Crystal	Symmetry	System	measured	Method	Result
Hf3Zr2C2N3	Cm	neutral Zr vacancy (next to 3 C and 3 N), 30-atom cell	-	TM	density of states within about 0.4 eV of the Fermi energy 0.212 states/eV per atom
WC-type TeZr	-	-	-	r2SCAN	density of states within about 0.4 eV of the Fermi energy 0.235 states/eV per atom
Ca₂PRh₃	R3̄m	-	-	HSE12s	density of states within about 0.4 eV of the Fermi energy 0.356 states/eV per atom
orthorhombic FeLaO₃	Pnma	-	ordered moment 4.6 μB (orthorhombic perovskite, for Fe)	r2SCAN	density of states within about 0.4 eV of the Fermi energy 0.154 states/eV per atom; spin polarization P close to the Fermi level -26.30 %; largest local magnetic moment (spin contribution) 4.058 μB
Ca₂Pt₄Sn₃Zn	P4̄m2	neutral Pt interstitial (Ptᵢ), periodic cell with 30 atoms	-	HSE06	density of states within about 0.4 eV of the Fermi energy 0.380 states/eV per atom
AlNi	I4₁/amd	-	-	PBEsol	density of states within about 0.4 eV of the Fermi energy 0.276 states/eV per atom
GeSi6C	Amm2	neutral Si vacancy (next to 1 C), 64-atom cell	-	HSE06	density of states within about 0.4 eV of the Fermi energy 0.079 states/eV per atom
N₄NbTa₂Zr	P6̄m2	neutral N vacancy (VN) (next to 3 Nb and 3 Ta), periodic cell with 32 atoms	-	r2SCAN	density of states within about 0.4 eV of the Fermi energy 0.336 states/eV per atom
Mg₂NiSc₂	Fmmm	-	-	PBEsol	density of states within about 0.4 eV of the Fermi energy 0.703 states/eV per atom
MgHf3N	Cmcm	As substituting for N, 25% As	-	r2SCAN+SOC	density of states within about 0.4 eV of the Fermi energy 0.520 states/eV per atom
CSi₁₁	P3m1	B-for-C substitution (BC), 1 out of 4	-	HSE06	density of states within about 0.4 eV of the Fermi energy 0.068 states/eV per atom
AsCo₂Sc₅	Fmmm	neutral Co vacancy (VCo), periodic cell with 32 atoms	-	r2SCAN+rVV10	density of states within about 0.4 eV of the Fermi energy 0.894 states/eV per atom
In₃SbSe₂	I4/mmm	neutral Sb vacancy (VSb), periodic cell with 30 atoms	-	PBEsol	density of states within about 0.4 eV of the Fermi energy 0.305 states/eV per atom
La₄Sn₃	I4̄3d	neutral Sn vacancy (VSn), periodic cell with 28 atoms	-	PBEsol	density of states within about 0.4 eV of the Fermi energy 0.875 states/eV per atom
Co₄Fe₆NiPt	P4mm	Al-for-Co substitution (AlCo) (site 3 of 4), doped with 12.5% aluminum	-	r2SCAN-L	density of states within about 0.4 eV of the Fermi energy 0.814 states/eV per atom; spin polarization P close to the Fermi level -63.85 %; net spin magnetisation per cell 47.98 μB; largest local magnetic moment (spin contribution) 3.011 μB
GeRh₂Zn	P4/mmm	Ir-for-Rh substitution (IrRh), 1 out of 16	-	r2SCAN+rVV10	density of states within about 0.4 eV of the Fermi energy 0.386 states/eV per atom